Calculated properties

Cu2ZnPbS4 (#121) | DFT (r2SCAN) | density: 5.306 g/cm³ | mean distance to the nearest neighbour: 2.340 Å | lattice constant a: 5.511 Å | lattice constant c: 10.88 Å | mean distance from the Pb site to its 4 nearest neighbours: 2.601 Å
Si-III, -2% biaxial strain in the (001) plane | DFT-PBEsol | volume: 17.5 Å³/atom; vs measured: unstrained Si (Ia-3): volume 18.26 Å³/atom (diffraction)
Cd4SnSe5 (#139), +2% uniaxial strain along [110] | hybrid DFT (HSE06) | volume: 24.0 Å³/atom
B3As2Sb (#44), +2.4% biaxial strain in the (010) plane, other dimensions held | DFT (r2SCAN) | calculated smallest direct gap: 1.551 eV
NbMoPd (P4/nmm), -1% biaxial strain in the (001) plane | hybrid DFT (HSE06) (remark: without LO-TO splitting) | highest zone-center phonon frequency: 285 cm-1
TiNiPd2 (P4/mmm), at 6 GPa | TM | density of states within about 0.2 eV of the Fermi level: 0.454 states/eV per atom | mean Fermi velocity: 2.233 10⁵ m/s
KInSTe (#9), on the lattice of AgInSTe | sX-LDA | calculated band gap: 1.74 eV
HfSnSSe3 (P3m1), at 1.5 GPa | rVV10 | lowest optical phonon at the zone centre (negative if imaginary): 25.03 cm⁻¹
MgGeAs2O8 (#12) | hybrid DFT (HSE06) | volume: 11.4 Å³/atom
Au2InGaS4 (#82), on the lattice of Ag2InGaS4 | MACE-MPA-0 (machine-learned potential) (remark: without LO-TO splitting) | highest zone-center phonon frequency: 287 cm-1
CuGaSTe (#24) | DFT (r2SCAN) | formation energy: -0.47 eV/atom
FrLuSe2 (#166), +1.6% biaxial strain in the (10-10) plane, other dimensions held | r2SCAN+SOC | energy relative to the unstrained cell: 4.924 meV/atom | mean in-plane stress, positive in tension: 1.480 GPa